Computed values

Compound	Space group	Functional	Remark	E$_{form}$ [eV atom⁻¹]	lab value
strontium calcium titanium oxide Sr$_{2}$CaTi$_{3}$O$_{9}$	#6	r2SCAN+D3(BJ)	doubtful: it includes the strain energy of another functional's geometry	-3.49	-
Fe-Ni-Cu compound FeNi$_{4}$Cu$_{2}$	#12	DFT (PBEsol)	-	0.01	-
Al$_{2}$NP	#8	DFT (LDA)	-	-1.04	-
LiAc2OsSe6	Fm-3m	DFT (LDA)	-	-1.03	-
cysteine	#19	r2SCAN+D3(BJ)	-	-0.49	formation enthalpy -0.3954 eV/atom (quoted from NIST WebBook)
monoclinic MoPO5	C2/c	DFT (PBEsol)	-	-2.14	-
barium niobium tin oxide Ba$_{2}$NbSnO$_{6}$	#123	DFT (PBEsol)	-	-2.63	-
Pt-Ni-Ag-Ru compound Pt$_{2}$Ni$_{2}$AgRu$_{3}$	#107	AM05	doubtful: it includes the strain energy of another functional's geometry	0.24	-